CuZn$_{2}$GaTe$_{4}$ (copper zinc gallium telluride) (space group No. 121); GW (G₀W₀@r2SCAN); computed least direct gap 1.89 eV; computed band gap with spin-orbit coupling 1.69 eV; computed least direct gap with spin-orbit coupling 1.69 eV
half-Heusler ZrNiSn (space group F-43m), on the r2SCAN structure; G₀W₀@PBE; computed least direct gap 1.09 eV [observed: smallest direct gap 1.0 eV (half-Heusler, single crystal, optical reflectivity with Kramers-Kronig analysis)]
Na$_{6}$OsO$_{6}$(O$_{2}$) (space group No. 2); hybrid DFT (HSE06); computed least direct gap 0.74 eV; computed band gap with spin-orbit coupling 0.65 eV; computed least direct gap with spin-orbit coupling 0.66 eV
BaZnAsF (space group No. 129); GW (G₀W₀@r2SCAN); computed least direct gap 1.33 eV
CuHg$_{2}$AlSe$_{4}$ (copper mercury aluminum selenide) (space group No. 82); GW (G₀W₀@HSE06); computed least direct gap 1.13 eV; computed band gap with spin-orbit coupling 1.08 eV; computed least direct gap with spin-orbit coupling 1.08 eV
tetragonal PbTiO$_{3}$ (space group No. 99), at the r²SCAN equilibrium geometry; G₀W₀@r2SCAN; computed least direct gap 4.33 eV
Cu$_{2}$HgGeSe$_{3}$S (space group No. 8); GW (G₀W₀@HSE06); computed least direct gap 0.80 eV
Ba$_{6}$GeP$_{2}$ (space group No. 12); hybrid DFT (HSE06); computed least direct gap 0.64 eV
CsLuS$_{2}$ (cesium lutetium sulfide) (space group No. 166); GW (G₀W₀@r2SCAN); computed least direct gap 4.45 eV; computed band gap with spin-orbit coupling 3.63 eV; computed least direct gap with spin-orbit coupling 4.40 eV
Na$_{3}$VB$_{6}$O$_{13}$ (space group No. 19), at the r²SCAN equilibrium geometry; G₀W₀@r2SCAN; computed least direct gap 6.45 eV
NaBa$_{2}$Cu$_{3}$S$_{5}$ (sodium barium copper sulfide) (space group No. 12), at the r²SCAN equilibrium geometry; G₀W₀@r2SCAN; computed least direct gap 2.51 eV
Sr$_{5}$Co$_{3}$F$_{19}$ (strontium cobalt fluoride) (space group No. 9); r2SCAN+U; computed least direct gap 2.18 eV
zinc-blende ZnO; GW (G₀W₀@r2SCAN); computed least direct gap 2.97 eV; computed band gap with spin-orbit coupling 2.94 eV; computed least direct gap with spin-orbit coupling 2.94 eV [observed: band gap 3.27 eV (zinc blende)]
Cu2HgSnTe3Se (space group Cm); GW (G₀W₀@HSE06); computed least direct gap 0.43 eV
Cu$_{2}$Ga$_{2}$Te$_{3}$S (space group No. 5); GW (G₀W₀@r2SCAN); computed least direct gap 1.48 eV; computed band gap with spin-orbit coupling 1.39 eV; computed least direct gap with spin-orbit coupling 1.39 eV
Ce2H4S (space group R-3m); hybrid DFT (HSE06); computed least direct gap 2.68 eV
SrPt$_{4}$As$_{6}$ (strontium platinum arsenide) (space group No. 15); GW (G₀W₀@HSE06); computed least direct gap 0.52 eV; computed band gap with spin-orbit coupling 0.49 eV; computed least direct gap with spin-orbit coupling 0.56 eV
YCuZnP$_{2}$ (yttrium copper zinc phosphide) (space group No. 156); GW (G₀W₀@HSE06); computed least direct gap 1.56 eV; computed band gap with spin-orbit coupling 0.68 eV; computed least direct gap with spin-orbit coupling 1.55 eV
LaCeCu$_{2}$O$_{2}$S$_{2}$ (space group No. 99); DFT (r2SCAN); computed least direct gap 0.32 eV
Mg-Zr-Ni-Bi compound MgZrNi$_{2}$Bi$_{2}$ (space group No. 122); GW (G₀W₀@HSE06); computed least direct gap 0.46 eV; quasiparticle weight at valence top 0.76; quasiparticle weight at conduction bottom 0.74; computed band gap with spin-orbit coupling 0.47 eV; computed least direct gap with spin-orbit coupling 0.47 eV
K$_{2}$Ce(PO$_{4}$)$_{2}$ (space group No. 141), at the r²SCAN equilibrium geometry; G₀W₀@HSE06; computed least direct gap 4.43 eV [observed: K2Ce(PO4)2 (P21/c): band gap 2.46 eV (optical absorption)]
Sr$_{5}$As$_{3}$ (strontium arsenide) (space group No. 193); hybrid DFT (HSE06); computed least direct gap 0.98 eV
Sr2SnMoO6 (space group P21/c); hybrid DFT (HSE06); computed least direct gap 1.41 eV
Ag$_{2}$In$_{2}$TeSe$_{3}$ (space group No. 5); GW (G₀W₀@r2SCAN); computed least direct gap 1.07 eV; computed band gap with spin-orbit coupling 1.00 eV; computed least direct gap with spin-orbit coupling 1.00 eV